At the LDA level, Mg2GeSiN4 (No. 7) (applied [100]–[010] shear of +4.5%) shows a conduction-band effective mass of 0.31 m_0.
According to AM05, WSi (No. 187) (remark: without LO-TO splitting) has a highest-frequency Γ mode without LO–TO splitting of 417 cm^-1.
At the PBE+U level, EuRh2Si (No. 194) shows a net spin moment of 1.75 μB/atom.
At the r²SCAN level, Sn2S3Se (No. 44) shows a mean atomic volume of 24.6 Å³ per atom.
According to GGA-PBEsol, BaPbTi2O6 (No. 99) has a ρ_calc of 7.031 g cm⁻³, an average nearest-neighbor distance ⟨dNN⟩ of 2.044 Å, a lattice constant a of 5.559 Å, a lattice parameter c of 4.099 Å and a ⟨d⟩ from the Ba site to its 12 NNs of 2.824 Å.
According to GGA-PBEsol, quartz (SiO2) (No. 154) (uniaxially strained by -2% along [0001]) has a lattice constant a of 4.972 Å, a lattice parameter c of 5.344 Å, a ρ_calc of 2.616 g cm⁻³, an average nearest-neighbor distance ⟨dNN⟩ of 1.620 Å, a shortest O nearest-neighbour distance of 1.620 Å and a first-shell O bond distance (max.) of 1.624 Å. When unstrained SiO2 (quartz, P3121) is measured, a = 4.913, c = 5.405 Å (298 K). When unstrained SiO2 (β-quartz (low-temperature, trigonal), P3121) is measured, the density is 2.65 g/cm³ (298 K).
According to GW (G0W0 from PBE), TlPbBr3 (No. 221) has a calculated lowest direct band-gap energy E_dir of 2.278 eV.
At the SevenNet-l3i5 (machine-learned potential) level, SiGe5N8 (No. 166) (remark: without LO-TO splitting) shows a highest-frequency Γ mode without LO–TO splitting of 839 cm^-1.
At the PBE+D3(BJ) level, ZrSeTe (No. 160) shows a mean atomic volume of 26.8 Å³ per atom.
According to PET-OMat-S (machine-learned potential), ZrTaTi2Si4 (Pmm2) (at 9 GPa) has a mean atomic volume of 15.1 Å³ per atom.
According to GGA-PBEsol, RePdAgIn (No. 216) (constrained to the MnPdAgIn lattice) has a D(EF) of 0.643 states/eV per atom, a mean Fermi velocity ⟨vF⟩ of 3.938 10⁵ m/s, a spin polarization ratio near the Fermi energy of -4.64 % and a maximum spin magnetic moment on a single atom of 1.516 Bohr magnetons.
At the r2SCAN+D4 level, RbAsF6 (No. 148) shows a conduction-band effective mass of 0.87 m_0.
According to GGA-PBE, Cs2AuInBr6 (Fm-3m) has a mean atomic volume of 34.9 Å³ per atom.
At the SevenNet-0 (machine-learned potential) level, MnCoNi6 (P4/mmm) (+1.6% biaxial strain in the (001) plane) shows a mean atomic volume of 11.1 Å³ per atom.
At the PET-OMat-S (machine-learned potential) level, Be3NBi (No. 47) shows an E_f of 0.03 eV atom⁻¹.
At the GGA-PBEsol level, Ti2CrN3 (C2/m) (+1.5% shear strain between [010] and [001]) shows a net spin moment of 0.21 μB/atom.
According to MACE-MPA-0+D3(BJ) (machine-learned potential), CdSnGe2O7 (No. 5) (remark: without LO-TO splitting) has a highest-frequency Γ mode without LO–TO splitting of 844 cm^-1.
At the GGA-PBE level, β-Si3N4 shows a mh* (harmonic average over directions) of 1.036 m_0.
At the PW91 level, a 2D slab of Mo4Se7S (in-plane strain: +2%, biaxial) (remark: doubtful) shows an IP of 5.43 eV.
At the RPBE level, Cu2FeSnS4 (No. 121) shows a mean density of states in a window of roughly ±0.2 eV centred on EF of 0.291 states/eV per atom, a spin polarization ratio near the Fermi energy of -61.42 % and a maximum spin magnetic moment on a single atom of 3.160 Bohr magnetons.
According to r²SCAN, RuNbO4 (No. 119) (remark: doubtful) has a net spin moment of 0.17 μB/atom.
According to PW91, Ba2ZrTiO6 (No. 123) (external pressure of 2 GPa) (remark: doubtful) has a mh* (harmonic average over directions) of 1.212 m_0.
According to LDA, WSb2 (No. 58) has a mean density of states in a window of roughly ±0.2 eV centred on EF of 0.778 states/eV per atom.
According to WC, AuAlTeSe (P4/nmm) has a mean density of states in a window of roughly ±0.2 eV centred on EF of 0.257 states/eV per atom.
At the GGA-PBEsol level, Al3SbAs2 (No. 119) shows a mean atomic volume of 24.9 Å³ per atom.
According to GGA-PBE, Ge3Si3N8 (Pm) has a calculated VBM–CBM gap of 3.11 eV.
At the PET-OMAD-S (machine-learned potential) level, CuAsSe2 (No. 115) shows an E_f of 0.02 eV atom⁻¹. In experiments on CuAsSe2 (phase not stated), the formation enthalpy is -73.8 kJ/mol (298 K, EMF).
According to GGA-PBE, Mg2GeO4 (No. 164) has an E_f of -2.30 eV atom⁻¹.
At the GFN1-xTB (tight binding) level, GeSi5N8 (I-4) (+3% biaxial strain in the (001) plane) shows a strain energy per atom of 17.50 meV per atom and a half-trace of the in-plane stress tensor (compression negative) of 8.700 GPa.
According to HSE06, a 2D slab of InI has a calculated VBM–CBM gap of 2.79 eV.
According to LAK, layered perovskite Sr2TiO4 has a mean atomic volume of 14.0 Å³ per atom. Experimentally, it has a volume of 13.58 Å³/atom (diffraction).
According to GGA-PBE, Sn5S2Se3 (No. 166) has an E_f of -0.42 eV atom⁻¹.